Compound	Symmetry	Case	observed	Functional	Remark	Result
Al2Ru2Ce2C	C2/m	-	-	PBEsol	-	electronic DOS in a window of about ±0.2 eV centered on the Fermi energy 1.779 states/eV per atom; spin polarization ratio near the Fermi energy 47.12 %; maximum atom-resolved spin moment 0.373 μ_B
CuPt4Ir3	P4/mmm	-	-	vdW-DF-cx	-	electronic DOS in a window of about ±0.2 eV centered on the Fermi energy 1.365 states/eV per atom
Cs2TiF2Cl4	C2/m	-	-	LDA	-	average electron effective mass 1.87 m_0
PbSnO3 (lead metastannate)	Pm-3m	cell parameters taken from PbTiO3	-	LDA+U	doubtful	orientationally averaged effective hole mass (harmonic average) 0.607 m_0
KInC2O6	R-3	-	-	PBEsol	doubtful	orientationally averaged effective hole mass (harmonic average) 3.402 m_0
AlIn4As3Sb2	Imm2	-	-	MACE-MPA-0 (machine-learned potential)	-	bulk modulus B 49 GPa
orthorhombic antiperovskite Sr3SiO	-	(001) biaxial strain, ε = +2.4%	unstrained Sr3SiO (Pnma): volume = 25.54 Å³/atom (diffraction)	PBEsol	-	cell volume per atom 26 Å³ per atom
Mg4SrGe3	P4/mmm	-	-	LDA	-	electronic DOS in a window of about ±0.2 eV centered on the Fermi energy 0.191 states/eV per atom
PdPt2Fe8Mn	Amm2	-	-	EV93	not the ground state	spin polarization ratio near the Fermi energy -61.07 %; maximum atom-resolved spin moment 3.531 μ_B
Al3Cu4Ta	P4/mmm	-	-	PET-OMat-S (machine-learned potential)	without LO-TO splitting	highest-frequency Γ mode without LO–TO splitting 305 1/cm
Ga2Ca2O5	Ima2	(001) biaxial strain, ε = -1%	-	r2SCAN	doubtful	orientationally averaged effective hole mass (harmonic average) 0.999 m_0
TlAgNa2F6	R3	-3% biaxial strain parallel to (11-20), zero out-of-plane strain	-	HSE06	-	mean nearest-neighbour (NN) spacing 2.191 Å; shortest Na–neighbor distance in the first coordination shell 2.206 Å; longest center-to-vertex distance in the Na coordination polyhedron 2.356 Å
kesterite ZnCu2GeTe4	-	under an applied pressure of 6 GPa	-	HSE06	-	computed band gap Eg 0.7 eV
SnY2Te4	Cm	under an applied pressure of 1 GPa	-	GLLB-SC	-	average electron effective mass 0.37 m_0
Y4NO3	Pm-3m	-	-	PBEsol	-	electronic DOS in a window of about ±0.2 eV centered on the Fermi energy 0.295 states/eV per atom; isotropic shear modulus μ (Hill approximation) 107.2 GPa; aggregate Young's modulus Y (VRH) 265.6 GPa; elastic stiffness coefficient c11 366.9 GPa; elastic stiffness coefficient c12 70.43 GPa; elastic stiffness coefficient c44 86.17 GPa
IrFe6Hf	P4/mmm	-	-	SevenNet-0 (machine-learned potential)	doubtful: it relaxed to a cell whose proportions differ from the given one's by over 8%	isotropic shear modulus μ (Hill approximation) 28.54 GPa; aggregate Young's modulus Y (VRH) 81.71 GPa; elastic stiffness coefficient c11 239.0 GPa; elastic stiffness coefficient c12 155.8 GPa; elastic stiffness coefficient c13 199.8 GPa; elastic stiffness coefficient c33 216.0 GPa
AuCs4I2Cl	P-1	cell parameters taken from Rb4AuI2Cl	-	HSE06	-	computed direct band gap 3.941 eV
C10H4Br4N2	Cc	under an applied pressure of 4 GPa	-	r2SCAN-L	-	computed band gap Eg 3.0 eV
Hg3Cd3TeS3Se2	Cm	-	-	r2SCAN+D3(BJ)	doubtful: it includes the strain energy of another functional's geometry	formation energy per atom -0.5 eV per atom
NaFeO2 (sodium ferrite)	P2/c	-	NaFeO2 (phase not stated): density = 4.05 g/cm³	PBEsol	-	crystal density 4.443 g/cc; mean nearest-neighbour (NN) spacing 2.031 Å; lattice parameter a 2.963 Å; length of lattice vector b 6.469 Å; lattice parameter c 5.200 Å; cell angle beta (conventional cell) 123.8 °
anti-K2NiF4-type K4OBr2	-	ε_[110] = +3%, uniaxial	-	HSE06@PBE	-	computed band gap Eg 2.5 eV
Mn8Ge	I4/mmm	(001) biaxial strain, ε = -0.8%	-	HSE06	-	electronic DOS in a window of about ±0.2 eV centered on the Fermi energy 0.521 states/eV per atom; elastic strain energy 1.727 meV per atom; average in-plane stress (σxx + σyy)/2 (tensile > 0) -3.143 GPa
ZrAl2PbO6	Amm2	-	-	HSE06	-	crystal density 6.638 g/cc; mean nearest-neighbour (NN) spacing 1.905 Å; lattice parameter a 3.398 Å; length of lattice vector b 7.389 Å; lattice parameter c 8.936 Å; mean bond length between the Zr site and its 8 nearest neighbours 2.258 Å
FeCu5	Cmmm	-	-	PBEsol	-	formation energy per atom 0.1 eV per atom
Hg3MgSe3Te	P3m1	(11-20) biaxial strain, ε = +1.5%	-	r2SCAN	-	cell volume per atom 31 Å³ per atom
Pt2Ag3NiIr	Cm	-	-	SevenNet-l3i5 (machine-learned potential)	without LO-TO splitting	highest-frequency Γ mode without LO–TO splitting 206 1/cm
Mo4WAl	C2/m	-2% biaxial strain in the (001) plane	-	EAM (force field)	-	elastic strain energy 15.36 meV per atom; average in-plane stress (σxx + σyy)/2 (tensile > 0) -7.763 GPa
manganese aluminum boride MAB phase	Cmmm	-	-	optB88-vdW	-	total magnetic moment per atom 0.1 μB/atom
Ag5Ge	C2/m	-	-	PBEsol	-	crystal density 10.14 g/cc; mean nearest-neighbour (NN) spacing 2.853 Å; lattice parameter a 4.976 Å; length of lattice vector b 8.586 Å; lattice parameter c 4.989 Å; cell angle beta (conventional cell) 109.9 °
ordered Sn0.5Ge0.5O2	Cmmm	(100) biaxial strain, ε = +2.4%	-	rigid-ion Morse (force field)	-	cell volume per atom 11 Å³ per atom
AgIn2Sb	P4/mmm	-	-	r2SCAN	-	formation energy per atom 0.1 eV per atom
Sn4PdNiRu2Ta4	I-4	-	-	MACE-MPA-0 (machine-learned potential)	-	formation energy per atom -0.1 eV per atom